Formula  Symmetry  System  Theory  Remark  Result  experiment
tetragonal PbTiO3  P4mm  at 12 gigapascals  DFT (PBEsol)  -  computed minimum direct band gap 1.592 eV  -
tetragonal Na2HgO2  I4/mmm  under biaxial strain of -4.5% in the (001) plane  PBEsol on HSE06 bands + SOC  -  direction-averaged μ_e at 300 K 26.49 cm2/V·s; electron mobility at 300 K averaged over directions in the strained plane 39.08 cm2/V·s; electron mobility perpendicular to the strained plane at 300 K 1.301 cm2/V·s  -
tetragonal AlBN2  P-4m2  under biaxial strain of +2% in the (110) plane, other dimensions fixed  DFT (PBE)  -  harmonic mean of the directional hole effective masses 0.691 m0  -
zinc-blende InP  F-43m  at 1 gigapascals  DFT (PBEsol)  -  Voigt–Reuss–Hill shear modulus 32.25 GPa; VRH Young's modulus 84.13 GPa; elastic stiffness c11 99.08 GPa; elastic stiffness c12 57.89 GPa; elastic stiffness c44 43.57 GPa  InP (F-43m) at ambient pressure: Young's modulus = 89 GPa, C44 = 46 GPa (single crystal, 298 K); InP (cubic ZnS structure, F-43m) at ambient pressure: C12 = 57.6 GPa; InP (zinc blende, F-43m) at ambient pressure: C11 = 102.2 GPa (300 K); InP (zincblende, F-43m) at ambient pressure: shear modulus = 36.5 GPa (isotropic polycrystal average)
anti-NiAs-type NbN  -  under biaxial strain of +2% in the (0001) plane  DFT (PBEsol)  -  electron-phonon resistivity at 300 K 15.7 μΩ cm  unstrained NbN (phase not stated): resistivity = 60 μΩ cm (300 K, nitrided powder)
Li2CaGeO4  I-42m  +4.5% biaxial strain in the (001) plane, other dimensions held  HSEsol  -  computed minimum direct band gap 5.576 eV  -
trigonal Au2CuIn  P3m1  -  DFT (PBE)  doubtful: it includes the strain energy of another functional's geometry  formation energy per atom 0.09 eV atom⁻¹  -
orthorhombic NbWSi4  Cmmm  -  DFT (PBEsol)  -  electron-phonon resistivity at 300 K 13.1 μΩ cm  -
fluorite-type BaF2  -  at 5 gigapascals  PET-OMAD-S (machine-learned potential)  -  average volume per atom 18.1 Å³/atom  BaF2 (Fm-3m) at ambient pressure: volume = 19.86 Å³/atom (diffraction)
RbYS2  R-3m  +1.6% biaxial strain in the (0001) plane  DFT (PBEsol)  -  lattice parameter a 4.083 Å; c lattice constant 22.43 Å; mass density 3.669 g cm⁻³; average nearest-neighbor distance 2.894 Å; min. S–1NN distance 2.761 Å; maximum distance from S to its first-shell neighbors 2.761 Å  unstrained RbYS2 (R-3m): a = 4.044 Å (X-ray diffraction)
cubic TiWTaAl  F-43m  -  DFT (PBE)  -  minimum optical phonon frequency ω_min at the Γ point (imaginary modes negative) 131.0 cm^-1  -
Heusler ScPd2In  -  -  PET-OMAD-S (machine-learned potential)  -  Voigt–Reuss–Hill shear modulus 37.77 GPa; VRH Young's modulus 103.0 GPa; elastic stiffness c11 147.7 GPa; elastic stiffness c12 114.2 GPa; elastic stiffness c44 64.60 GPa; Poisson's ratio (Hill) 0.363  -
B2 RuGa  Pm-3m  -  r2SCAN meta-GGA  -  electron-phonon resistivity at 300 K 10.7 μΩ cm  -
monoclinic BaSrNBr  P2/m  -  PET-OMAD-S (machine-learned potential)  -  bulk elastic modulus 42 GPa  -
trigonal InAuPdSb  P3m1  same cell size and shape as InAuCuSb  PW91  -  average DOS within approximately ±0.2 eV of the Fermi level 0.439 states/eV per atom; average v_F 7.349 10⁵ m/s  -
Sn7Si  P-43m  -  DFT (PBEsol)  -  computed bandgap 0.00 eV  -
zinc-blende BeS  F-43m  at 6 gigapascals  r2SCAN+D3(BJ)  -  average volume per atom 13.6 Å³/atom  -
hexagonal ordered Ta0.5Nb0.5N  P-6m2  same cell size and shape as TaNbC2  DFT (PBE)  doubtful  average DOS within approximately ±0.2 eV of the Fermi level 0.084 states/eV per atom  -
RbO3Cl  R3m  -  r2SCAN meta-GGA  -  lattice parameter a 6.066 Å; c lattice constant 8.058 Å; mass density 3.277 g cm⁻³; average nearest-neighbor distance 1.805 Å  a = 6.09, c = 8.13 Å (G0_7 type), density = 3.19 g/cm³ (given as specific gravity)
zincite (ZnO)  -  under biaxial strain of +1.2% in the (0001) plane  Tersoff (force field)  -  strain energy 2.334 meV per atom; half-trace of the in-plane stress tensor (compression negative) 2.648 GPa  -
wurtzite GaN  P63mc  -  RPBE  -  average volume per atom 12.2 Å³/atom  volume = 11.52 Å³/atom (diffraction)
trigonal ordered Sc0.5In0.5N  P3m1  -  MACE-MPA-0 (machine-learned potential)  -  average volume per atom 15.2 Å³/atom  -
cubic Ca3NSb  Pm-3m  [001] axis strained uniaxially by -0.8%  HSE06 hybrid DFT  -  computed minimum direct band gap 1.058 eV  -
3R-AgInO2  -  under biaxial strain of -0.5% in the (0001) plane  DFT (PBE)  -  average volume per atom 15.3 Å³/atom  unstrained AgInO2 (R-3m): volume = 14.63 Å³/atom (diffraction)